Calculated properties

With PBE, we obtain for BiRuO3 (space group R3c, rhombohedral) ((0001) in-plane biaxial strain of +1.6%, no out-of-plane cell relaxation) an average DOS within approximately ±0.2 eV of the Fermi level of 0.744 states/eV per atom, a ΔE vs. the undeformed cell of 7.989 meV/atom and an avg. in-plane stress (+ = tension) of 6.612 GPa.
With HSE06@PBE, we obtain for YAuO2 (space group P6_3/mmc, hexagonal) a computed min. direct gap of 3.533 eV.
Calculations on hexagonal cadmium(II) telluride with r2SCAN yield a lowest q = 0 optical phonon frequency ν_opt (minus sign if imaginary) of 28.44 cm^-1.
Calculations on HfZr3O8 (space group P-4m2, tetragonal) (-0.8% equibiaxial strain in (001)) with r2SCAN (remark: doubtful) yield a reciprocal of the direction-averaged inverse hole effective mass of 1.259 mₑ.
Calculations on In2ScAlN4 (space group Cm, monoclinic) (uniaxially strained by +1% along [100]) with AM05 yield a reciprocal of the direction-averaged inverse hole effective mass of 1.526 mₑ, a ΔE vs. the undeformed cell of 0.654 meV/atom and a tension-positive uniaxial stress of 1.657 GPa.
With PBE, we obtain for NbGaP (space group P-62m, hexagonal) an average DOS within approximately ±0.2 eV of the Fermi level of 0.498 states/eV per atom.
Calculations on Ag3Cu2Cl5 (space group C2/m) (-3% biaxial strain in the (010) plane) with PBEsol (remark: doubtful) yield an avg. in-plane stress (+ = tension) of -1.310 GPa.
With HSEsol, we obtain for zinc-blende GaP (space group F-43m) a computed energy gap of 2.20 eV. In the lab, it shows a band gap of 2.24 eV (sphalerite, 298 K).
Calculations on MnHgSe2 (space group Cm) with PBE0 yield a largest local spin magnetic moment μ_spin of 4.383 μ_B.
With PBEsol, we obtain for MnFe2Pd4Ni5 (space group Pmm2) (-1% biaxial strain in the (001) plane) an average DOS within approximately ±0.4 eV of the Fermi level of 0.831 states/eV per atom, a spin polarization near the Fermi level of -40.55 %, a largest local spin magnetic moment μ_spin of 3.415 μ_B, a ΔE vs. the undeformed cell of 2.023 meV/atom and an avg. in-plane stress (+ = tension) of -2.726 GPa.
With MACE-MPA-0 (machine-learned potential), we obtain for CsScPBr (space group R3m, rhombohedral) a Hill-averaged shear modulus G_H of 15.26 GPa, an isotropic Young's modulus in the Voigt–Reuss–Hill (VRH) scheme of 39.46 GPa, an elastic stiffness c11 of 52.90 GPa, an elastic stiffness c12 of 28.48 GPa, an elastic stiffness c13 of 14.99 GPa and an elastic stiffness c33 of 63.18 GPa.
Calculations on KLaZr2O6 (space group Amm2) with PBEsol yield a computed min. direct gap of 3.428 eV.
Calculations on SnSi2O6 (space group C2, monoclinic) with SCAN (remark: doubtful) yield a reciprocal of the direction-averaged inverse hole effective mass of 3.021 mₑ.
With optB88-vdW, we obtain for TiTeSe (space group P3m1) (on the lattice of PdTeSe) (remark: doubtful) an average DOS within approximately ±0.2 eV of the Fermi level of 0.492 states/eV per atom.
Calculations on Ru3IrO8 (space group C2/m, monoclinic) (+1.5% equibiaxial strain in (001)) with PBEsol yield an average DOS within approximately ±0.4 eV of the Fermi level of 0.538 states/eV per atom, a ΔE vs. the undeformed cell of 4.433 meV/atom and an avg. in-plane stress (+ = tension) of 4.739 GPa.
With AM05, we obtain for potassium metaniobate (space group Pm-3m, cubic) (+1.5% equibiaxial strain in (001)) a volume of 13.0 A^3/atom. In experiments on unstrained KNbO3 (P4mm), the volume is 12.98 Å³/atom (diffraction).
With PBE, we obtain for YFe3Ga2 (space group P6/mmm, hexagonal) a magnetic moment per atom of 0.87 μB per atom.
With PET-OMat-S (machine-learned potential), we obtain for MoSTe (space group R3m, rhombohedral) (remark: doubtful: it includes the strain energy of another functional's geometry) a heat of formation of -0.51 eV atom⁻¹.
Calculations on AuInAs2 (space group P4/mmm) with LDA+SOC yield an average DOS within approximately ±0.2 eV of the Fermi level of 0.491 states/eV per atom and a ⟨v_F⟩ of 8.402 10⁵ m/s.
Calculations on tetragonal lead(II) titanate (+1.5% equibiaxial strain in (100)) with PBEsol+U yield a ΔE vs. the undeformed cell of 3.441 meV/atom and an avg. in-plane stress (+ = tension) of 3.034 GPa.
With PBEsol, we obtain for ScInN2 (space group R-3m, rhombohedral) (+1% equibiaxial strain in (0001)) a ΔE vs. the undeformed cell of 3.021 meV/atom and an avg. in-plane stress (+ = tension) of 4.230 GPa.
With PET-OMat-S (machine-learned potential), we obtain for Zr2NbN3 (space group Cmcm, orthorhombic) an energy relative to the ordered I4/mmm structure of 6.612 meV/atom.
Calculations on In2GaAlAs4 (space group Pm, monoclinic) with PBE yield a lattice parameter along the a axis of 6.934 Å, a b of 4.208 Å, a unit-cell parameter c of 7.273 Å, a ρ_calc of 4.898 g/cm3, a mean nearest-neighbour distance of 2.537 Å and a conventional unit cell angle β of 90.01 deg.
Calculations on aluminium trichloride (space group R-3c, rhombohedral) with PBE yield a volume of 21.2 A^3/atom. When AlCl3 (C2/m) is measured, the volume is 22.09 Å³/atom (diffraction).